Computed values

β-MgSO4 by DFT (r2SCAN) => unsigned quadrupole coupling constant (QCC) of S 2.63 MHz, highest ν_NQR(S) 1.34 MHz [measured: MgSO4 (Cmcm): quadrupole coupling 2.14 MHz (for S, for ³³S, by solid-state NMR)]
Ni8Ge2Sb (space group #12) by DFT (r2SCAN) => unsigned quadrupole coupling constant (QCC) of Sb 127 MHz, highest ν_NQR(Sb) 38.2 MHz